First-principles data

Within WC, a neutral Cu-on-P antisite defect (Cu_P) in Cu7P [#225] (32-atom cell, P-rich growth conditions) (remark: doubtful: it includes the strain energy of another functional's geometry) is found to have an E_f of -0.09 eV. Within hybrid DFT (HSE06), substitutional Ga on the vanadium site (Ga_V) in orthorhombic V2O5 [#59] (1-in-8 replacement) (remark: doubtful: it relaxed to a cell whose proportions differ from the given one's by over 8%) is found to have a substitution energy E_sub of 6.19 eV. Measurements on U2Rh2In (P4/mbm) find a band gap of 0 eV (a metal, no gap). U2Rh2In [#127] was studied in DFT (PBEsol), where its computed energy band gap equals 0.00 eV. Substitutional Au on the Ni site (Au_Ni) in Co2Pt3Ni [#123] (doped with 25% gold) was studied in DFT (PBEsol), where its electronic DOS in a window of about ±0.4 eV centered on the Fermi energy equals 1.170 states/eV per atom, its spin polarisation in the vicinity of the Fermi level equals -45.08 %, its total magnetization of the cell equals 21.14 μB and its maximum spin magnetic moment on a single atom equals 1.944 μB. Within hybrid DFT (HSE06), CaCu6As2 [P4/mmm] is found to have an electronic DOS in a window of about ±0.4 eV centered on the Fermi energy of 0.246 states/eV per atom. a BiIn3S6(010) slab [#11] (5.8 Å slab) was studied in DFT (PBEsol), where its surface energy γ equals 0.66 J/m2. a CrCuAl(101) slab [#129] (8.3 Å slab) was studied in MS-PBEl, where its electronic DOS in a window of about ±0.2 eV centered on the Fermi energy equals 0.611 states/eV per atom. a NbRu3(0001) slab [#194] (4.3 Å slab) was studied in DFT (r2SCAN), where its surface energy γ equals 2.33 J/m2. Within hybrid DFT (HSE06), a Ho2SbO2(100) slab [#139] (3.8 Å slab) is found to have a net magnetic moment μ of 1.72 Bohr magnetons per atom. Within DFT (r2SCAN), a Zr2Co2Al(100) slab [#71] (8.0 Å slab) is found to have an electronic DOS in a window of about ±0.2 eV centered on the Fermi energy of 0.944 states/eV per atom. Substitutional Zn on the Ag site (Zn_Ag) in Ag2HgSe2 [#2] (1-in-14 replacement) was studied in rev-vdW-DF2, where its computed max. energy gap near E_F equals 0.295 eV and its computed highest occupied to lowest unoccupied eigenvalue gap equals 0.000 eV. Within DFT (PBEsol), CuAg3Al4O8 [#166] is found to have a B_0 of 173 GPa. Ag2HgGeS2Se2 [#42] was studied in DFT (PBEsol) (remark: without LO-TO splitting), where its highest-frequency Γ mode without LO–TO splitting equals 337 cm⁻¹. Within HISS, the (100) surface of EuHBr [P4/nmm] (6.1 Å film) is found to have a computed energy band gap of 2.82 eV. Within DFT (PBEsol), the (100) surface of LaRhGeO [P4/nmm] (10.3 Å film) is found to have an electronic DOS in a window of about ±0.2 eV centered on the Fermi energy of 0.282 states/eV per atom. Within EV93, a sheet of TaW2S6 [Cm] (2 layers) is found to have a WF of 5.31 eV.